First-principles data

Task: estimate the mBEEF result for CaSrSe₄ in #125.
Answer: volume 26.9 Å3/atom

Task: estimate the DFT (r2SCAN) result for zircon scandium orthovanadate(110) surface (12.0 Å thin film).
Answer: electron affinity 5.20 eV

Q: What does DFT (r2SCAN) give for a neutral As-site vacancy in HgK₂Cs₂As₂ in #166 (28-atom supercell)?
A: The avg. 1NN radial relaxation around the defect (+ outward, − inward) is -1.304 Å and the maximum change in position of a host atom is 1.304 Å.

Task: estimate the DFT (r2SCAN) result for LaCsTe₂ in #166.
Answer: hole effective mass (harmonic mean over directions) 0.538 mₑ

Q: What does EAM (force field) give for the (11-20) surface of Ti2TaMo3 in P3m1 (4.5 Å film)?
A: The specific surface energy is 1.89 J/m^2.

Task: estimate the MACE-MPA-0 (machine-learned potential) result for a neutral Hf vacancy (14-fold site) in Hf4FeZn3 in P4/mmm (32-atom cell, from the pure elements).
Answer: energy of formation 2.14 eV

Q: What does DFT-PBEsol give for the (010) surface of Pt2NiCuAl6 in Cm (8.3 Å film)?
A: The specific surface energy is 1.58 J/m^2.

Q: What does optB88-vdW give for the (100) surface of BaIr2As2 in I4/mmm (8.1 Å film)?
A: The density of states N(E) averaged over approximately EF ± 0.2 eV is 0.305 states/eV per atom.

Experimentally, Mg2GeO4 (Fd-3m) has a refractive index of 1.769 (powder, at 589 nm, grain immersion in white light).
Q: What does mBJ give for magnesium orthogermanate in #141?
A: The reflectance R at λ = 589 nm is 5.794 %, the RI at 589 nm is 1.634, the extinction coefficient k at 589 nm is 0.000, the RI at 193 nm is 1.845 and the extinction coefficient k at 193 nm is 0.131.

Q: What does hybrid DFT (HSE06) give for Zn₂HgCd₂S₅ in #8?
A: The calculated widest DOS gap near the Fermi level EF is 1.965 eV and the calculated HOMO-LUMO energy gap ΔEHL is 1.965 eV.

Task: estimate the hybrid DFT (HSE06) result for a (100)-oriented film of Au₅Ni (~13 Å slab cut parallel to {100} of the tetragonal parent structure, with Ag occupying the outermost Au sites).
Answer: calculated energy gap 0.00 eV

Task: estimate the hybrid DFT (HSE06) result for In on the vanadium site in B2 RuV in #221 (In doping level: 25%).
Answer: density of states N(E) averaged over approximately EF ± 0.4 eV 0.354 states/eV per atom, spin polarization around the Fermi energy 66.58 %, total spin moment ms of the cell 2.09 Bohr magnetons and highest spin moment of any atom 1.344 Bohr magnetons

Task: estimate the DFT-PBEsol result for Bi₂ZnCaBa(100) surface in #36 (9.5 Å thin film).
Answer: specific surface energy 0.65 J/m^2

Q: What does hybrid DFT (HSE06) give for Y₆Sb₅Se(010) surface in #12 (12.8 Å thin film)?
A: The work function Φ is 3.85 eV.

Q: What does PBEsol+DMFT give for Cr₂FeKO₈ in #12 (remark: not the ground state)?
A: The maximum PM-phase persistent d-shell moment is 4.540 Bohr magnetons and the max. instantaneous d moment is 4.591 Bohr magnetons.

Q: What does hybrid DFT (HSE06) give for Zn substituting for Al in LaCo4Al in P-6m2 (1 in 6) (remark: doubtful: the run may have ended in a false, metastable or unconverged electronic or spin state)?
A: The ΔE_sub is -2.58 eV.

Task: estimate the hybrid DFT (HSE06) result for AgScTe₂O₈(010) surface in #65 (7.1 Å thin film).
Answer: calculated min. direct gap 1.103 eV

Q: What does DFT-PBEsol give for Zn₂Be₂NaP₃ in #12?
A: The volume is 16.3 Å3/atom.

Task: estimate the DFT-PBEsol result for AgIrLa₂ in #166.
Answer: volume 27.7 Å3/atom

Q: What does hybrid DFT (HSE06) give for CdZnMg₂S₃Se in #123 (remark: doubtful: the cell and its end members may not have kept one structure)?
A: The mixing enthalpy with respect to P4/mmm Mg₂Cd₂S₃Se and P4/mmm Mg₂Zn₂S₃Se is 23.69 meV/atom.

Task: estimate the r2SCAN+SOC result for a neutral Pd-site vacancy in Pd₄Nb in #87 (40-atom supercell, Nb-rich conditions) (remark: doubtful: it includes the strain energy of another functional's geometry).
Answer: energy of formation 1.27 eV

Q: What does TASK give for NiScP(001) surface in #62 (14.0 Å thin film)?
A: The work function Φ is 2.04 eV.

Q: What does hybrid DFT (HSE06) give for Zn₂Cd₂Se₃Te(112̄0) surface in #160 (10.5 Å thin film)?
A: The calculated energy gap is 2.10 eV.

Q: What does DFT-PBEsol give for a neutral Mo vacancy (next to 2 Mo and 6 Nb) in Nb3Mo5 in Im-3m (32-atom cell, Nb-rich) (remark: doubtful)?
A: The energy of formation is 3.13 eV.